Computed values

| crystal | space group | theory | result | experiment |
|---|---|---|---|---|
| Rb₂Cu(H₂P₂O₇)₂·2H₂O | P-1 | r2SCAN+U | total magnetic moment per atom 0.0 μB/atom | - |
| CeZnAsN | R-3m | r2SCAN meta-GGA | number of 5d electrons per cerium atom in filled states 1.8; mean energy of the filled cerium 5d states measured from the valence band edge -2.99 eV; number of 4f electrons per cerium atom in filled states 1.0; mean energy of the filled cerium 4f states measured from the valence band edge -1.57 eV; number of 3d electrons per zinc atom in filled states 10; mean energy of the filled zinc 3d states measured from the valence band edge -7.25 eV | - |
| BaIn₂O₄ | Fd-3m | HSE06 hybrid DFT | calculated E_g^dir 3.24 eV; calculated band gap with SOC 3.04 eV | BaIn2O4 (monoclinic, P21/c): band gap = 2.8 eV (powder, diffuse reflectance) |
| CuMo₆Te₆ | C2 | r2SCAN+rVV10 | DOS at the Fermi level 0.31 per eV per atom | - |
| C28H18Cl6 | P-1 | r2SCAN+rVV10 | B/G 2.80; speed of longitudinal sound waves 3.33 km s⁻¹; transverse acoustic velocity 1.64 km s⁻¹; v_m 1.84 km s⁻¹; Debye temperature (Θ_D) 243 K; minimal lattice thermal conductivity (k_min) 0.72 W/m·K | - |
| K₂TlAgBr₄ | Cmcm | r2SCAN+rVV10 | ΔE_f -1.3 eV atom⁻¹ | - |
| La₃Ni₂Si₄ | C2/m | r2SCAN meta-GGA | volume 21 Å³/atom | - |
| C₁₃H₁₆F₃NO | P-1 | r2SCAN+rVV10 | ΔE_f -0.4 eV atom⁻¹ | - |
| CsSn | P-43n | r2SCAN meta-GGA | r2SCAN band gap without spin-orbit coupling 1.47 eV | - |
| Ta₂Nb₅Pd₂ | P-1 | r2SCAN meta-GGA | modulus of elasticity in shear 53.9 GPa; Young's modulus of elasticity 148 GPa; ν 0.37; crystal density 11.1 g/cm3; bulk modulus −V(∂P/∂V) 188 GPa; A_U 0.24 | - |
| Y₃Rh₂Ir | P-3m1 | r2SCAN meta-GGA | ΔE_f -0.9 eV atom⁻¹ | - |
| Rb₃TeO₄F | P-43m | HSE06 hybrid DFT | calculated E_g^dir 5.10 eV; calculated band gap with SOC 5.08 eV; calculated min. direct gap (incl. SOC) 5.08 eV | - |